{"formula": "sudburyite (palladium monoantimonide)", "case": "+3% equibiaxial strain in (0001), other strain components zero", "xc": "GGA-PBEsol", "ρph(300 K) in the ab plane [μΩ cm]": 16.36, "300 K lattice-scattering resistivity along c [μΩ cm]": 20.28, "electron-phonon coupling parameter": 0.629, "electronic mean free path ℓ at room temperature [nm]": 6.445}
{"formula": "rhombohedral Y₂C (yttrium hypocarbide)", "sg": "R3̄m, no. 166", "case": "P = 6 GPa", "xc": "r²SCAN", "ρph(300 K) in the ab plane [μΩ cm]": 45.88, "300 K lattice-scattering resistivity along c [μΩ cm]": 107.5, "electron-phonon coupling parameter": 0.303, "electronic mean free path ℓ at room temperature [nm]": 3.810, "measured": "Y2C (R-3m) at ambient pressure: resistivity = 217 μΩ cm (polycrystal, 300 K), resistivity = 446 μΩ cm (293 K)"}
{"formula": "trigonal Pt₂In₃", "sg": "P3̄m1, no. 164", "xc": "GGA-PBEsol", "ρph(300 K) in the ab plane [μΩ cm]": 8.396, "300 K lattice-scattering resistivity along c [μΩ cm]": 15.19, "electron-phonon coupling parameter": 0.223, "electronic mean free path ℓ at room temperature [nm]": 19.00}
{"formula": "trigonal LaSi₂Ge₂", "sg": "P3̄m1, no. 164", "case": "lattice parameters set to LaAl₂Ge₂ values", "xc": "GGA-PBEsol", "ρph(300 K) in the ab plane [μΩ cm]": 49.46, "300 K lattice-scattering resistivity along c [μΩ cm]": 57.30, "electron-phonon coupling parameter": 1.170, "electronic mean free path ℓ at room temperature [nm]": 2.876}
{"formula": "AlB2-type MgB2", "sg": "P6/mmm", "case": "+0.8% uniaxial strain along [0001]", "xc": "r²SCAN", "ρph(300 K) in the ab plane [μΩ cm]": 6.820, "300 K lattice-scattering resistivity along c [μΩ cm]": 6.656, "electron-phonon coupling parameter": 0.693, "electronic mean free path ℓ at room temperature [nm]": 17.96, "measured": "unstrained MgB2 (AlB2 type, P6/mmm): resistivity = 8 μΩ cm (273 K); unstrained MgB2 (P6/mmm): resistivity = 9.6 μΩ cm (polycrystal, 300 K), electron–phonon coupling constant = 0.9 (by McMillan's formula, from measured Tc and average phonon energy, mu* = 0.1 assumed)"}
{"formula": "C15 ZrZn₂", "case": "-2% [001] uniaxial strain", "xc": "r²SCAN", "remark": "doubtful", "ρph(300 K) in the ab plane [μΩ cm]": 88.94, "300 K lattice-scattering resistivity along c [μΩ cm]": 100.7, "electronic mean free path ℓ at room temperature [nm]": 1.381}
{"formula": "Cu (copper)", "case": "ε_biax = -1.6% in the (001) plane", "xc": "GGA-PBEsol", "ρph(300 K) in the ab plane [μΩ cm]": 1.633, "300 K lattice-scattering resistivity along c [μΩ cm]": 1.624, "electron-phonon coupling parameter": 0.117, "electronic mean free path ℓ at room temperature [nm]": 41.06, "measured": "unstrained Cu (Fm-3m): electron–phonon coupling constant = 0.13 (tunnelling); unstrained Cu (fcc, Fm-3m): resistivity = 1.69 μΩ cm"}
{"formula": "hexagonal Be (beryllium)", "sg": "P6₃/mmc, no. 194", "case": "+2.4% [0001] uniaxial strain", "xc": "r²SCAN", "remark": "doubtful", "ρph(300 K) in the ab plane [μΩ cm]": 3.129, "electron-phonon coupling parameter": 0.161, "measured": "unstrained Be (P63/mmc): resistivity = 3.21 μΩ cm (in the basal plane, 293 K, critical evaluation of published data), electron–phonon coupling constant = 0.24 (crystalline state)"}
{"formula": "tetragonal Ti₂Cd", "sg": "I4/mmm, no. 139", "xc": "GGA-PBEsol", "ρph(300 K) in the ab plane [μΩ cm]": 36.16, "300 K lattice-scattering resistivity along c [μΩ cm]": 37.40, "electron-phonon coupling parameter": 0.417, "electronic mean free path ℓ at room temperature [nm]": 6.641}
{"formula": "HfZrC2", "sg": "P4/mmm", "case": "on the lattice of HfTaC2", "xc": "GGA-PBEsol", "ρph(300 K) in the ab plane [μΩ cm]": 11.05, "300 K lattice-scattering resistivity along c [μΩ cm]": 10.75, "electron-phonon coupling parameter": 0.145, "electronic mean free path ℓ at room temperature [nm]": 30.96}
{"formula": "Ag2Au", "sg": "R-3m", "xc": "GGA-PBEsol", "ρph(300 K) in the ab plane [μΩ cm]": 2.202, "300 K lattice-scattering resistivity along c [μΩ cm]": 2.854, "electron-phonon coupling parameter": 0.155, "electronic mean free path ℓ at room temperature [nm]": 39.40}
{"formula": "trigonal Nb₂ZrC₃", "sg": "P3̄m1, no. 164", "case": "lattice parameters set to Hf₂ZrC₃ values", "xc": "GGA-PBEsol", "ρph(300 K) in the ab plane [μΩ cm]": 36.38, "300 K lattice-scattering resistivity along c [μΩ cm]": 35.61, "electron-phonon coupling parameter": 0.803, "electronic mean free path ℓ at room temperature [nm]": 3.468}
{"formula": "Zr2Ag", "sg": "I4/mmm", "xc": "r²SCAN", "ρph(300 K) in the ab plane [μΩ cm]": 27.97, "300 K lattice-scattering resistivity along c [μΩ cm]": 21.39, "electron-phonon coupling parameter": 0.337, "electronic mean free path ℓ at room temperature [nm]": 7.524}
{"formula": "delta′-niobium mononitride", "xc": "GGA-PBEsol", "ρph(300 K) in the ab plane [μΩ cm]": 15.82, "300 K lattice-scattering resistivity along c [μΩ cm]": 12.92, "electron-phonon coupling parameter": 0.187, "electronic mean free path ℓ at room temperature [nm]": 15.46, "measured": "NbN (phase not stated): resistivity = 60 μΩ cm (300 K, prepared by powder nitridation), resistivity = 58 μΩ cm, electron–phonon coupling constant = 0.95 (femtosecond pump-probe reflectivity)"}
{"formula": "hexagonal vanadium diboride", "xc": "GGA-PBEsol", "ρph(300 K) in the ab plane [μΩ cm]": 8.422, "300 K lattice-scattering resistivity along c [μΩ cm]": 6.324, "electron-phonon coupling parameter": 0.307, "electronic mean free path ℓ at room temperature [nm]": 9.895, "measured": "resistivity = 16 μΩ cm, resistivity = 13 μΩ cm (295 K, handbook value)"}
{"formula": "hexagonal palladium monotelluride", "case": "ε_biax = -0.75% in the (0001) plane", "xc": "GGA-PBEsol", "ρph(300 K) in the ab plane [μΩ cm]": 26.18, "300 K lattice-scattering resistivity along c [μΩ cm]": 16.85, "electron-phonon coupling parameter": 0.637, "electronic mean free path ℓ at room temperature [nm]": 5.597, "measured": "unstrained PdTe (NiAs-type hexagonal, P63/mmc): resistivity = 61.7 μΩ cm (single crystal, 300 K, four-probe resistivity); unstrained PdTe (P63/mmc): electron–phonon coupling constant = 0.7 (polycrystal, by McMillan's formula, McMillan formula from Tc and a Debye temperature of 200 K)"}
{"formula": "rutile-type osmium(IV) oxide", "xc": "r²SCAN", "ρph(300 K) in the ab plane [μΩ cm]": 17.44, "300 K lattice-scattering resistivity along c [μΩ cm]": 23.19, "electron-phonon coupling parameter": 0.320, "electronic mean free path ℓ at room temperature [nm]": 10.68, "measured": "resistivity = 15 μΩ cm (295 K), resistivity = 60 μΩ cm (300 K)"}
{"formula": "fluorite-type AuIn₂", "case": "+1% [001] uniaxial strain", "xc": "r²SCAN", "ρph(300 K) in the ab plane [μΩ cm]": 8.041, "300 K lattice-scattering resistivity along c [μΩ cm]": 7.799, "electron-phonon coupling parameter": 0.415, "electronic mean free path ℓ at room temperature [nm]": 14.97, "measured": "unstrained AuIn2 (Fm-3m): resistivity = 6.3 μΩ cm (273 K)"}
{"formula": "cubic Laves phase HfZn₂", "case": "ε_biax = +0.8% in the (001) plane", "xc": "GGA-PBEsol", "ρph(300 K) in the ab plane [μΩ cm]": 68.81, "300 K lattice-scattering resistivity along c [μΩ cm]": 76.24, "electron-phonon coupling parameter": 0.808, "electronic mean free path ℓ at room temperature [nm]": 1.817}
{"formula": "hexagonal LaS (lanthanum monosulphide)", "sg": "P6₃/mmc, no. 194", "xc": "GGA-PBEsol", "ρph(300 K) in the ab plane [μΩ cm]": 51.24, "300 K lattice-scattering resistivity along c [μΩ cm]": 28.86, "electron-phonon coupling parameter": 0.432, "electronic mean free path ℓ at room temperature [nm]": 5.531, "measured": "LaS (NaCl type, Fm-3m): resistivity = 30 μΩ cm"}
{"formula": "trigonal TaVN", "sg": "P3m1, no. 156", "case": "lattice parameters set to TaNbN values", "xc": "GGA-PBEsol", "ρph(300 K) in the ab plane [μΩ cm]": 22.36, "300 K lattice-scattering resistivity along c [μΩ cm]": 20.63, "electron-phonon coupling parameter": 0.389, "electronic mean free path ℓ at room temperature [nm]": 5.596}
{"formula": "AlB2-type tantalum diboride", "sg": "P6/mmm, no. 191", "xc": "r²SCAN", "ρph(300 K) in the ab plane [μΩ cm]": 11.59, "300 K lattice-scattering resistivity along c [μΩ cm]": 11.49, "electron-phonon coupling parameter": 1.104, "electronic mean free path ℓ at room temperature [nm]": 5.640, "measured": "resistivity = 37 μΩ cm (hexagonal), resistivity = 14 μΩ cm (295 K, handbook value)"}
{"formula": "D022-TiGa₃", "sg": "I4/mmm, no. 139", "xc": "GGA-PBEsol", "ρph(300 K) in the ab plane [μΩ cm]": 11.35, "300 K lattice-scattering resistivity along c [μΩ cm]": 12.60, "electron-phonon coupling parameter": 0.211, "electronic mean free path ℓ at room temperature [nm]": 12.83}
{"formula": "L10 titanium monoaluminide", "case": "superlattice, 1/1 stacking", "xc": "r²SCAN", "ρph(300 K) in the ab plane [μΩ cm]": 14.53, "300 K lattice-scattering resistivity along c [μΩ cm]": 26.20, "electron-phonon coupling parameter": 0.383, "electronic mean free path ℓ at room temperature [nm]": 6.123, "measured": "TiAl (phase not stated): resistivity = 48.5 μΩ cm (fused sample)"}
{"formula": "rock salt lanthanum monotelluride", "sg": "Fm3̄m, no. 225", "case": "ε_biax = -4.5% in the (111) plane", "xc": "r²SCAN", "ρph(300 K) in the ab plane [μΩ cm]": 23.39, "300 K lattice-scattering resistivity along c [μΩ cm]": 23.56, "electron-phonon coupling parameter": 0.377, "electronic mean free path ℓ at room temperature [nm]": 6.585, "measured": "unstrained LaTe (NaCl type, Fm-3m): resistivity = 50 μΩ cm"}
{"formula": "tetragonal Hf₂Ge", "sg": "I4/mcm, no. 140", "xc": "GGA-PBEsol", "ρph(300 K) in the ab plane [μΩ cm]": 35.32, "300 K lattice-scattering resistivity along c [μΩ cm]": 13.13, "electron-phonon coupling parameter": 0.272, "electronic mean free path ℓ at room temperature [nm]": 9.025, "measured": "resistivity = 40 μΩ cm (polycrystal, 293 K, four-probe)"}
{"formula": "Ga3Ni2", "sg": "P-3m1", "xc": "GGA-PBEsol", "ρph(300 K) in the ab plane [μΩ cm]": 6.405, "300 K lattice-scattering resistivity along c [μΩ cm]": 9.241, "electron-phonon coupling parameter": 0.177, "electronic mean free path ℓ at room temperature [nm]": 19.38}
{"formula": "trigonal Hf₂CN", "sg": "P3̄m1, no. 164", "xc": "GGA-PBEsol", "ρph(300 K) in the ab plane [μΩ cm]": 32.48, "300 K lattice-scattering resistivity along c [μΩ cm]": 16.42, "electron-phonon coupling parameter": 0.489, "electronic mean free path ℓ at room temperature [nm]": 6.408}
{"formula": "VZrC2", "sg": "P-6m2", "case": "on the lattice of VTaC2", "xc": "GGA-PBEsol", "ρph(300 K) in the ab plane [μΩ cm]": 37.71, "300 K lattice-scattering resistivity along c [μΩ cm]": 6.889, "electron-phonon coupling parameter": 0.285, "electronic mean free path ℓ at room temperature [nm]": 10.58}
{"formula": "rhombohedral TaNbMoC₂", "sg": "R3m, no. 160", "case": "lattice parameters set to ZrNbMoC₂ values", "xc": "GGA-PBEsol", "ρph(300 K) in the ab plane [μΩ cm]": 36.72, "300 K lattice-scattering resistivity along c [μΩ cm]": 27.46, "electron-phonon coupling parameter": 0.917, "electronic mean free path ℓ at room temperature [nm]": 2.809}
{"formula": "hcp Sc", "sg": "P63/mmc", "case": "at 3 GPa", "xc": "GGA-PBEsol", "ρph(300 K) in the ab plane [μΩ cm]": 60.45, "300 K lattice-scattering resistivity along c [μΩ cm]": 23.61, "electron-phonon coupling parameter": 0.530, "electronic mean free path ℓ at room temperature [nm]": 2.276, "measured": "Sc (P63/mmc) at ambient pressure: resistivity = 70.9 μΩ cm (in the basal plane, 295 K, handbook value); Sc (hcp, P63/mmc) at ambient pressure: resistivity = 30 μΩ cm (along c, 298 K)"}
{"formula": "Al (aluminium)", "case": "+1.5% equibiaxial strain in (001), other strain components zero", "xc": "r²SCAN", "ρph(300 K) in the ab plane [μΩ cm]": 2.377, "300 K lattice-scattering resistivity along c [μΩ cm]": 2.399, "electron-phonon coupling parameter": 0.414, "electronic mean free path ℓ at room temperature [nm]": 24.07, "measured": "unstrained Al (Fm-3m): resistivity = 2.6 μΩ cm (bulk), resistivity = 2.8 μΩ cm (293 K), electron–phonon coupling constant = 0.42 (inversion of superconducting tunnelling spectra)"}